Simulation summary

IrKS₂ (space group R3̄m) | DFT (PBE) | formation energy: -0.7 eV/atom
Be₄B (space group Pnma) | a learned potential, on a structure that the potential relaxed and DFT didn't | volume by a learned potential, on a structure that it relaxed and DFT didn't: 7.70 Å³ per atom | formation energy by a learned potential, on a structure that it relaxed and DFT didn't: 0.083 eV per atom | energy above rivals by a learned potential, on a structure that it relaxed and DFT didn't: 112 meV per atom [experiment: Be4B (P4/nmm): volume = 8.00 Å³/atom (diffraction), formation enthalpy = -18.8 kcal/mol (298 K)]
MnBO₃ (space group Pnma) | DFT (PBE) | density: 3.99 g/cm³ | energy above competing phases: 67 meV/atom | cohesive energy: 5.84 eV/atom | states at Fermi level: 0.22 per eV per atom
CoKO₂ (space group P4/nmm) | r2SCAN+U | density: 3.78 g/cm³ [experiment: density = 3.65 g/cm³ (tetragonal, powder, directly measured, not X-ray density)]
NaFeO2 (space group P63/mmc) | r2SCAN+rVV10 | magnetic moment: 0.0 μB/atom [experiment: NaFeO2 (R-3m): saturation moment per atom = 1.25 μB (in a saturating field, pulsed-field magnetization to 25 T)]
CrNiKF₆ (space group F4̄3m) | r2SCAN+U | volume: 13 Å³/atom
CsNiTiOF5 (space group Imma) | r2SCAN+U | formation energy: -3.1 eV/atom
Ti₂Cu₃LiO₆ (space group C2/m) | DFT (r2SCAN) | formation energy: -2.2 eV/atom
NiCuLa₂O₅ (space group C2/c) | DFT (r2SCAN) | volume: 13 Å³/atom
Sn₃Zr₅Li (space group P6₃/mcm) | DFT (PBE) | magnetic moment: 0.0 μB/atom
CuMgNa₂H₆ (space group Fm3̄m) | DFT (r2SCAN) | density: 2.37 g/cm³ | cohesive energy: 2.28 eV/atom | states at Fermi level: 0.17 per eV per atom
delafossite CuLaO₂ (space group R3̄m) | PBEsol, Reuss's bound at 300 K | Reuss bulk modulus at 300 K by PBEsol: 107 GPa [experiment: bulk modulus = 154 GPa (delafossite, powder, 298 K, 3rd-order Birch-Murnaghan fit, high-pressure XRD)]
VCuKF₇ (space group C2/c) | r2SCAN+U | lead of parallel spins over the best other order: -21 meV per magnetic atom
NaScZr2Se6 (space group P-31m) | hybrid DFT (HSE06) | theoretical least direct gap: 2.21 eV
Al₂Fe₃Ag₅S₁₀ (space group C2) | DFT (r2SCAN) | density: 4.27 g/cm³ | energy above competing phases: 19 meV/atom | cohesive energy: 3.86 eV/atom
fluorite-type Sn₂Pt (space group Fm3̄m) | DFT (PBE) | shear modulus: 25.8 GPa | Young's modulus: 71 GPa